DFT results

crystal; space group; system; theory; remark; result; experiment
VPO5; P4/nmm; started as P4/nmm; HSE06; doubtful: it relaxed to a cell whose proportions differ from the given one's by over 8%; compression modulus 47 GPa; -
Co2Ni3Al3; Amm2; at 10 GPa; PBEsol; -; "lattice parameter along the a axis 3.675 Å; unit-cell parameter b 7.270 Å; unit-cell edge length c 6.410 Å; mass density 7.270 g/cm^3; mean nearest-neighbour distance 2.380 Å; minimum distance from Ni to its nearest neighbors 2.343 Å"; -
L12 Fe3Ge; -; -; SCAN+rVV10; -; "density of electronic states g(E) within roughly 0.2 eV on either side of the Fermi level 0.429 states/eV per atom; ⟨v_F⟩ 4.970 10⁵ m/s; spin polarisation in the vicinity of the Fermi level 12.40 %; largest atomic spin magnetic moment 2.625 μ_B"; ordered moment 2.2 μB (for Fe, by magnetisation measurements)
Cs2NaSbO4; I-4; -; PET-OMat-S (machine-learned potential); -; mean atomic volume 22.8 Å^3/atom; -
GdBi2O4Cl; #123; -; PBE0; -; mean atomic volume 17.0 Å^3/atom; volume 16.75 Å³/atom (diffraction)
Nb2Co3Zn2; R-3m; spins ferromagnetic; HSE06; -; calculated E_gap 0.00 eV; -
Al2NAs; #51; -; LDA; -; density of electronic states g(E) within roughly 0.2 eV on either side of the Fermi level 0.021 states/eV per atom; -
L21 CrNi2Al; -; -; PET-OMat-S (machine-learned potential); doubtful: the cell is unstable against strain in DFT; compression modulus 153 GPa; -